First-principles data

HSE12s gives Ir2Co3Ni3 in Pmm2 (1 + 1 superlattice) a computed bandgap energy of 0.00 eV.

DFT (r2SCAN) predicts that monoclinic NaLiTiCrSe₄ in P2, No. 3 (SL with (m, n) = (2, 2)) has a heat of formation of -1.24 eV per atom.

hybrid DFT (HSE06) predicts that monoclinic calcium magnesium tantalum nitride CaMgTaN₃ in C2, No. 5 has a computed bandgap energy of 2.47 eV.

PBEsol+D3(BJ) gives a sheet of GaTeSiAs (two layers, turned 180°, Te over Si) a binding energy per unit area between the two layers of 0.560 J/m2.

MACE-MPA-0 (machine-learned potential) gives orthorhombic Y₂Si₃Ge₃ in Amm2, No. 38 (SL with (m, n) = (1, 1)) a heat of formation of -0.39 eV per atom.

DFT-PBEsol predicts that Hf3Nb3Sn2 in R32 (1 + 1 superlattice) has a N(E) within ~0.4 eV of E_F of 1.250 states/eV per atom.

DFT (r2SCAN) gives trigonal silver aluminum gallium sulfide Ag₂AlGaS₄ in P3m1, No. 156 (SL with (m, n) = (2, 2)) a directionally averaged hole effective mass (harmonic mean) of 0.707 m0.

MS0 predicts that monoclinic Ga₂Bi₂SeS in P2/m, No. 10 (SL with (m, n) = (2, 2)) (remark: doubtful: it includes the strain energy of another functional's geometry) has a heat of formation of -0.30 eV per atom.

LMBJ predicts that monoclinic Li₃AgH₄Se₂S₂ in P2, No. 3 (SL with (m, n) = (2, 2)) has a directionally averaged hole effective mass (harmonic mean) of 2.124 m0.

DFT-PBEsol gives marcasite-type OsN₂ a B_0 of 395 GPa. Experiment gives it a bulk modulus of 358 GPa (synchrotron XRD in diamond-anvil cell).

MACE-MPA-0 (machine-learned potential) gives orthorhombic intermetallic SrCaPd₄Al₂ in Pmm2, No. 25 (SL with (m, n) = (1, 1)) a Debye characteristic temperature from elastic data of 226.0 K.

PET-OMAD-S (machine-learned potential) predicts that orthorhombic intermetallic ZrIr₂Sn in Cmcm, No. 63 has a B_0 of 175 GPa.

DFT (r2SCAN) predicts that tetragonal cobalt titanium silicide Co₂TiSi₂ in I4/mmm, No. 139 has a ρ_calc of 5.865 g/cm3, an average nearest-neighbor distance ⟨d_NN⟩ of 2.321 Å, an a-axis lattice constant of 3.628 Å, a lattice parameter c of 9.545 Å and a Ti–neighbour distance averaged over the 16 closest atoms of 2.903 Å.

rev-vdW-DF2 predicts that Zr4CN2 in I-4m2 (remark: doubtful: it includes the strain energy of another functional's geometry) has a heat of formation of -1.46 eV per atom.

DFT (r2SCAN) gives Sc2MnFeCoAl in P2/m (2 + 2 superlattice) a N(E) within ~0.4 eV of E_F of 0.821 states/eV per atom, a spin polarization P close to the Fermi level of -25.13 % and a largest local magnetic moment (spin contribution) of 2.616 Bohr magnetons.

PET-OMat-S (machine-learned potential) predicts that orthorhombic intermetallic Ni₂Pd₃Au in Cmmm, No. 65 has a Debye characteristic temperature from elastic data of 278.8 K.